Computed values

formula & space group & case & method & cell volume per atom [Å3/atom] & measured \\
\hline
6H-SiC & P63mc & started as P63mc & MACE-MPA-0 (machine-learned potential) & 11 & volume 10.36 Å³/atom (6-layer polytype, diffraction) \\